Calculated properties

fluorite-type CoSi₂ by MS2 -> unit cell dimension a 5.320 Å [measured: a = 5.365 Å (300 K)]
rock-salt NaCl by BLYP -> unit cell dimension a 5.761 Å [measured: a = 5.63 Å (NaCl type, 298 K)]
Zr2Ag (I4/mmm) by revPBE+D3 -> unit cell dimension a 3.163 Å, c-axis lattice parameter 12.131 Å [measured: a = 3.246, c = 12.004 Å (MoSi2 type)]
wolframite-type MnMoO₄ (#13) by GGA-PBE -> unit cell dimension a 4.732 Å, cell length b 5.773 Å, c-axis lattice parameter 4.973 Å, lattice angle β 90.65 degrees
defect chalcopyrite HgGa2Se4 (I-4) by vdW-DF3-opt2 -> unit cell dimension a 5.762 Å, c-axis lattice parameter 10.890 Å [measured: a = 5.715, c = 10.78 Å (defect chalcopyrite, 298 K)]
TmPt2 (Fd-3m) by r²SCAN+D4 -> unit cell dimension a 7.566 Å [measured: a = 7.556 Å (diffraction)]
alpha-FeP₄ by AM05 -> unit cell dimension a 4.559 Å, cell length b 13.525 Å, c-axis lattice parameter 6.930 Å, lattice angle β 101.46 degrees
orthorhombic BaHgSe₂ (#26) by LDA -> unit cell dimension a 4.309 Å, cell length b 14.551 Å, c-axis lattice parameter 7.428 Å [measured: a = 4.358, b = 14.881, c = 7.59 Å (153 K, diffraction, on the paper's own axes)]